First-principles data

When orthorhombic In3Ga5P5As3 (Pmm2) is calculated with r²SCAN, the lattice constant a is 4.014 Å, the lattice constant b is 4.020 Å, the lattice constant c is 22.94 Å, the density is 4.811 g/cm³ and the mean distance to the nearest neighbour is 2.445 Å.
We ran r²SCAN on monoclinic Rh3MnAs4 (Pm) and found that its lattice constant a is 5.632 Å, its lattice constant b is 3.648 Å, its lattice constant c is 6.154 Å, its density is 8.712 g/cm³, its mean distance to the nearest neighbour is 2.452 Å and its β of the conventional cell is 90.77 °.
Experimentally, SiCl4 (phase not stated) at ambient pressure has a density of 1.9 g/cm³ (176 K, solid). When cubic SiCl4 (I-43m) (at 1.5 GPa) is calculated with HSE06+D3, the lattice constant a is 6.622 Å, the density is 1.943 g/cm³, the mean distance to the nearest neighbour is 2.008 Å, the shortest distance from Cl to its first shell of neighbours is 2.008 Å, the longest distance from Cl to its first shell of neighbours is 2.008 Å and the change in volume is -20.86 %.
When C18H8N4O2 (C2/m) is measured, a = 10.591, b = 16.035, c = 3.802 Å (296 K, X-ray diffraction, on the paper's own axes). When C18H8N4O2 (C2/m) is calculated with r2SCAN+D3(BJ), the lattice constant a is 10.34 Å, the lattice constant b is 15.96 Å, the lattice constant c is 3.719 Å, the density is 1.694 g/cm³, the mean distance to the nearest neighbour is 1.201 Å and the β of the conventional cell is 94.10 °.
In the lab, C4H10 (P21/c) shows a = 5.708, b = 5.174, c = 7.87 Å (65 K, neutron powder diffraction, on the paper's own axes). When C4H10 (P21/c) (at 3 GPa) is calculated with HSE06+D3, the lattice constant a is 5.318 Å, the lattice constant b is 4.825 Å, the lattice constant c is 7.123 Å, the density is 1.089 g/cm³, the mean distance to the nearest neighbour is 1.090 Å and the shortest distance from H to its first shell of neighbours is 1.088 Å.
When orthorhombic Ti2MoGe6 (C222) (ε_biax = -0.5% in the (001) plane) is calculated with r²SCAN, the lattice constant a is 4.866 Å, the lattice constant b is 8.446 Å, the lattice constant c is 6.720 Å, the density is 7.545 g/cm³, the mean distance to the nearest neighbour is 2.634 Å and the shortest distance from Mo to its first shell of neighbours is 2.649 Å.
When orthorhombic Ca4N2Se (Cmcm) is calculated with r²SCAN, the lattice constant a is 3.734 Å, the lattice constant b is 12.25 Å, the lattice constant c is 12.15 Å, the density is 3.195 g/cm³ and the mean distance to the nearest neighbour is 2.490 Å.
When tetragonal WV4 (I4/m) (ε_biax = +1% in the (001) plane) is calculated with r²SCAN, the lattice constant a is 6.819 Å, the lattice constant c is 3.005 Å, the density is 9.210 g/cm³, the mean distance to the nearest neighbour is 2.613 Å, the shortest distance from V to its first shell of neighbours is 2.608 Å and the longest distance from V to its first shell of neighbours is 3.059 Å.